Computed values

- Pb2TiSnO6 (Fm-3m), +2% uniaxial strain along [110]: PBE0 computed band gap 4.8 eV
- alpha-cristobalite silica (P41212): HSE06@PBE computed smallest direct gap 7.433 eV; vs measured: SiO2 (P42/mnm): optical gap 8.75 eV (single crystal, 290 K, optical absorption threshold)
- GaIn2NAs2 (Imm2): LDA (remark: without LO-TO splitting) highest zone-center phonon 504 cm⁻¹
- TaNbN2 (P-6m2): r²SCAN density 11.56 g/cm³, mean distance to the nearest neighbour 2.227 Å, lattice constant a 2.947 Å, lattice constant c 5.767 Å, mean distance from the Ta site to its 6 nearest neighbours 2.224 Å
- PbSiC2 (R3m), on the lattice of SnSiC2: GGA-PBE mean distance to the nearest neighbour 1.940 Å, mean distance from the Pb site to its 4 nearest neighbours 2.174 Å
- CrNbN2 (P-6m2): PET-OMat-S (machine-learned potential) (remark: without LO-TO splitting) highest zone-center phonon 620 cm⁻¹
- ZrHf3S6Se2 (Pm): optB86b-vdW electron effective mass 0.47 electron masses
- PbSnSTe (Pmn21), -3% biaxial strain in the (010) plane: rev-vdW-DF2 longest distance from Pb to its first shell of neighbours 2.912 Å, strain normal to the (010) plane 1.881 %